crystal	symmetry	measured	method	remark	net spin moment [μB/atom]
orthorhombic LaWO5	No. 65	-	r²SCAN+rVV10	-	0.00
monoclinic LiMgNi2Ti8N12	No. 12	-	r²SCAN	the magnetic order is undecided	0.06
orthorhombic ordered Sc0.8Al0.2N	No. 31	-	r²SCAN	-	0.00
monoclinic LiFeP2O7	No. 5	-	r²SCAN+U	-	0.00
orthorhombic FePt	No. 74	FePt (P4/mmm): net moment 1.7 μB/atom	r²SCAN	-	1.75
trigonal Zn4CO	No. 164	-	r²SCAN	-	0.00
hexagonal Co6Ir	No. 176	-	r²SCAN	-	1.66
tetragonal CuAuGe	No. 119	-	r²SCAN	-	0.00
monoclinic Co2CuGe3	No. 12	-	r²SCAN	-	0.00
half-Heusler MgCuSb	F-43m	-	r²SCAN	-	0.00
orthorhombic Ag2AlBO4	No. 29	-	r²SCAN	-	0.00
orthorhombic AuHfTiO5	No. 59	-	r²SCAN+U	-	0.00